DFT results

GGA-PBE gives cubic perovskite lead metastannate in Pm-3m, #221 a shear modulus (Hill average) of 79.90 GPa, a Young's modulus (Hill average) of 202.6 GPa, an elastic constant C11 of 261.8 GPa, an elastic constant C12 of 87.43 GPa, an elastic constant C44 of 75.37 GPa and a Poisson's ratio (Hill average) of 0.268.
DFT-LDA predicts that rock-salt lithium chloride in Fm-3m, #225 (at p = 4.5 GPa) has a volume of 14.0 Å³/atom. When LiCl (Fm-3m) at ambient pressure is measured, the volume is 17.00 Å³/atom (diffraction).
GGA-PBE predicts that La4S5O in Cm (-2.4% biaxial strain in the (001) plane) has a calculated band gap of 2.08 eV.
GGA-PBEsol gives CuTaO3 in R-3c a highest zone-centre vibration of the computed cell of 831.7 cm⁻¹.
WC predicts that Cr3Ga in Pm-3n has a density of states within about 0.2 eV of the Fermi level of 0.689 states/eV per atom.
GGA-PBEsol predicts that a 2D form of C (carbon) (both in-plane lattice constants changed by -1.2%) has an energy relative to the unstrained cell of 10.42 meV/atom and a mean in-plane stress, positive in tension of -5.368 N/m.
PET-OMAD-S (machine-learned potential) predicts that Hf2ZrBC2 in P3m1, #156 (uniaxial [0001] strain of +2%, laterally clamped) has an energy relative to the unstrained cell of 5.248 meV/atom and a uniaxial stress, positive in tension of 6.476 GPa.
GGA-PBEsol gives Sc2GaAlO6 in R3, #146 a shear modulus (Hill average) of 87.46 GPa, a Young's modulus (Hill average) of 227.3 GPa, an elastic constant C11 of 353.0 GPa, an elastic constant C12 of 176.1 GPa and an elastic constant C13 of 109.3 GPa.
GGA-PBE gives LaLuAl2O6 in P4/mmm, #123 (at p = 4.5 GPa) a calculated smallest direct gap of 3.739 eV.
r²SCAN gives SnGe2SiO8 in Imm2 a hole mass (harmonic mean over directions) of 1.408 m_e and an energy relative to the Cmmm order of 6.929 meV/atom.
GGA-PBEsol gives Cs2NaGaF6 in Fm-3m, #225 a calculated smallest direct gap of 5.632 eV.
GGA-PBEsol predicts that CrTiWN3 in P-3m1, #164 has a density of states within about 0.4 eV of the Fermi level of 0.535 states/eV per atom, a spin polarisation near the Fermi level of 14.44 % and a largest spin moment on one atom of 1.981 μB.
rev-vdW-DF2 predicts that Pb4S2SeTe in Pm, #6 has a mean distance from the Pb site to its first shell of neighbours of 2.956 Å.
GFN1-xTB (tight binding) predicts that Ga6AlSb2As5 in Cm, #8 (remark: without LO-TO splitting) has a highest zone-center phonon frequency of 334 cm-1.
GGA-PBE gives TiSi2O6 in C2, #5 a volume of 15.4 Å³/atom.
SCAN predicts that cubic vanadium carbide (under biaxial strain of +2% in the (001) plane) has a volume of 9.2 Å³/atom. When unstrained VC (Fm-3m) is measured, the volume is 9.14 Å³/atom (diffraction).
SevenNet-0 (machine-learned potential) gives VWN2 in P-6m2, #187 (remark: without LO-TO splitting) a highest zone-center phonon frequency of 420 cm-1.
GGA-PBEsol gives Li2YBiS4 in C2/m, #12 a lowest optical phonon at the zone centre (negative if imaginary) of 69.51 cm⁻¹.
MACE-MPA-0 (machine-learned potential) gives L10 PdZn in P4/mmm, #123 (uniaxial [100] strain of +1%) an energy relative to the unstrained cell of 0.315 meV/atom and a uniaxial stress, positive in tension of 0.637 GPa.
GGA-PBE predicts that ZrNbRu2Si2 in Pm, #6 has a lattice constant a of 6.605 Å, a lattice constant b of 3.738 Å, a lattice constant c of 11.26 Å, a density of 7.929 g/cm³, a mean distance to the nearest neighbour of 2.549 Å and a β of the conventional cell of 90.42 °.
GGA-PBE predicts that Ti4AlC2Sn in P-6m2 has a density of states within about 0.2 eV of the Fermi level of 0.351 states/eV per atom.
GGA-PBEsol predicts that ordered ZnSe0.5Te0.5 in P3m1, #156 has a lowest optical phonon at the zone centre (negative if imaginary) of 43.97 cm⁻¹.
DFT-LDA predicts that Mo4S5SeTe2 in P3m1, #156 (at p = 4 GPa) has a calculated band gap of 0.00 eV.
GGA-PBE predicts that beta′-AgZn in Pm-3m, #221 has a volume of 16.1 Å³/atom. Experiment gives it a volume of 15.72 Å³/atom (diffraction).
GGA-PBE gives Sc2In2AlN5 in I4mm, #107 (remark: doubtful: the gap is so narrow that the bands may be inverted) a mean electron effective mass of 0.28 m_e.
HSE predicts that AlB3N4 in P-43m, #215 has a calculated band gap of 4.96 eV.
r²SCAN predicts that LiZn2InS4 in I-42m, #121 (at p = 0.5 GPa) has a hole mass (harmonic mean over directions) of 0.490 m_e.
GW (G₀W₀@PBE) gives InAlN2 in P3m1 a calculated band gap of 1.51 eV. As measured, Al0.5In0.5N (alloy, wurtzite, P63mc) has an optical gap of 2.56 eV (film, sputtered on sapphire, degenerate n-type 10^20-10^21 cm-3, Burstein-Moss shifted).
DFT-LDA predicts that GeS (germanium monosulfide) in Cmcm, #63 has a mean electron effective mass of 0.27 m_e.
MACE-MPA-0 (machine-learned potential) predicts that IrWO4 in Cmmm, #65 (at p = 5 GPa) (remark: doubtful: it relaxed to a cell whose proportions differ from the given one's by over 8%) has a volume of 11.4 Å³/atom.
Vashishta (force field) predicts that orthorhombic tridymite (silica) in C222_1, #20 (under biaxial strain of +0.75% in the (001) plane) has a volume of 14.6 Å³/atom. When unstrained SiO2 (C2221) is measured, the volume is 15.08 Å³/atom (diffraction).
GGA-PBE gives VNbO4 in P2_1, #4 (FM) a net magnetic moment of 0.33 μB/atom.